## Ni2AgCu3 (P4/mmm)
AM05 results
remark: doubtful: it includes the strain energy of another functional's geometry
E_form: 0.1 eV atom⁻¹

## C16H16N2O4 (P-1)
r2SCAN meta-GGA results
remark: doubtful: it includes the strain energy of another functional's geometry
E_form: -0.3 eV atom⁻¹

## CdGaAlSe₃Te (P1)
r2SCAN meta-GGA results
E_form: -0.8 eV atom⁻¹

## CrCo₆Sn (P4/mmm)
DFT-LDA results
remark: doubtful: it includes the strain energy of another functional's geometry
E_form: 0.0 eV atom⁻¹

## In₂Au₄SbBi (Fmmm)
PET-OMat-S (machine-learned potential) results
remark: doubtful: it relaxed to a cell whose proportions differ from the given one's by over 8%
E_form: -0.1 eV atom⁻¹

## MnGa₂Al₆ (P6̄2m)
WC results
E_form: -0.1 eV atom⁻¹

## CrTi₂HfN₄ (R3m)
DFT (PBEsol) results
E_form: -1.6 eV atom⁻¹

## Hf₆NO (P3)
MACE-MPA-0 (machine-learned potential) results
E_form: -1.2 eV atom⁻¹

## Rh₂CuGe (Fm3̄m)
r2SCAN meta-GGA results
E_form: -0.4 eV atom⁻¹

## VFeCoNi (Pmmm)
SevenNet-l3i5 (machine-learned potential) results
E_form: -0.2 eV atom⁻¹

## cubic double perovskite Ba₂ScTaO₆
DFT (PBEsol) results
E_form: -3.3 eV atom⁻¹

## IrGa (Pnma)
optB88-vdW results
E_form: -0.3 eV atom⁻¹
measured: IrGa (Pm-3m): formation enthalpy -86.6 kJ/mol (give or take 0.019, by direct synthesis calorimetry)

## Fe4CoPt3 (P4/mmm)
BEEF-vdW results
remark: doubtful: it includes the strain energy of another functional's geometry
E_form: -0.1 eV atom⁻¹

## Te4As3PO2 (Cm)
MACE-MPA-0+D3(BJ) (machine-learned potential) results
E_form: -0.2 eV atom⁻¹

## CdHg₂S₂Se (R3m)
r2SCAN-L results
E_form: -0.3 eV atom⁻¹

## Cs₂NbBr₂I₄ (I4/mmm)
SevenNet-0 (machine-learned potential) results
E_form: -1.3 eV atom⁻¹